First-principles data

We ran PBE+U on monoclinic MnZn2Ta2O8 [C2/c, monoclinic] and found that its net magnetization is 0.00 μ_B/atom.

When Sc2CS [R3m] (on the lattice of In2CS) is calculated with DFT-PBE, the frequency of the lowest Γ-point optical mode (negative values denote imaginary frequencies) is 81.32 cm⁻¹.

When orthorhombic MnFe2 [Fmmm, orthorhombic] is calculated with MEAM (force field), the cell volume per atom is 11.9 Å³ per atom.

We ran DFT-PBEsol on tetragonal PbTiO3 ((110) in-plane biaxial strain of +1.6%) and found that its cell volume per atom is 13.0 Å³ per atom. When unstrained PbTiO3 (P4mm) is measured, the volume is 12.66 Å³/atom (90 K, diffraction).

We ran PBE+D3(BJ) on trigonal ordered W0.5Mo0.5S0.5Se1.5 [P3m1, trigonal] and found that its orientationally averaged effective hole mass (harmonic average) is 0.880 m₀.

When monoclinic ordered Cd0.75Hg0.25S0.75Se0.25 [Pm, monoclinic] is calculated with PBE+D3, the electron band mass is 0.08 m₀.

We ran DFT-PBE on monoclinic LuFe2O4 [C2/m, monoclinic] ((001) in-plane biaxial strain of +2%) and found that its cell volume per atom is 12.4 Å³ per atom. When unstrained LuFe2O4 (R-3m) is measured, the volume is 12.34 Å³/atom (diffraction).

We ran DFT-PBE on orthorhombic ordered Mg0.2Cd0.8Te [Imm2, orthorhombic] ((010) in-plane biaxial strain of +3.6%) and found that its average in-plane normal stress (+ tensile, − compressive) is 2.062 GPa.

When rhombohedral Al2NiAg [R3m, rhombohedral] is calculated with EAM (force field) (remark: doubtful: it relaxed to a cell whose proportions differ from the given one's by over 8%), the polycrystalline shear modulus in the Voigt-Reuss-Hill approximation is 36.15 GPa, the Hill Young's modulus EH is 97.47 GPa, the C11 is 168.0 GPa, the C12 is 86.83 GPa, the C13 is 74.73 GPa and the C33 is 155.8 GPa.

We ran DFT-r2SCAN on Ga2NAs [P-4m2] and found that its cell volume per atom is 16.6 Å³ per atom.

When an ultrathin sheet of Bi2Te2S is calculated with DFT-PBEsol, the valence band maximum below the vacuum level is 5.36 eV.

We ran PET-OMat-S (machine-learned potential) on trigonal ordered In0.5Al0.5N [P3m1, trigonal] and found that its cell volume per atom is 13.2 Å³ per atom.